[PET-MAD-S 1.6 (machine-learned potential)] Bi2GeK2Sn (P3m1) (remark: without LO-TO splitting): highest optical phonon frequency at Γ = 171 cm-1
[DFT-r2SCAN] Ga4Mn (Im-3m): lattice constant a = 5.572 angstrom, density = 6.409 g/cc, avg. NN distance rNN = 2.413 angstrom, shortest Ga–X distance (X in the first shell) = 2.413 angstrom, longest Ga bond length in the first coordination shell = 2.413 angstrom; vs experiment: a = 5.596 Å (cubic PtHg4 type, 300 K, powder X-ray diffraction)
[DFT-r2SCAN] HfRu3Ti2 (P4/mmm): lowest zone-center optical phonon frequency (negative if imaginary) = 92.70 cm-1
[DFT-HSE06] calcium nitride fluoride (Fd-3m): ΔHf = -2.06 eV/atom
[MACE-MPA-0 (machine-learned potential)] Ca6S2Se3 (C2/m): V/N = 27.2 Å^3/atom
[DFT-HSE06] NbO4Sr2 (I4/mmm): lowest zone-center optical phonon frequency (negative if imaginary) = 90.00 cm-1
[DFT-PBEsol] CoFeSi4 (I422): ΔHf = -0.44 eV/atom
[DFT-PBEsol] CdHf5 (P4/mmm): B0 = 105 GPa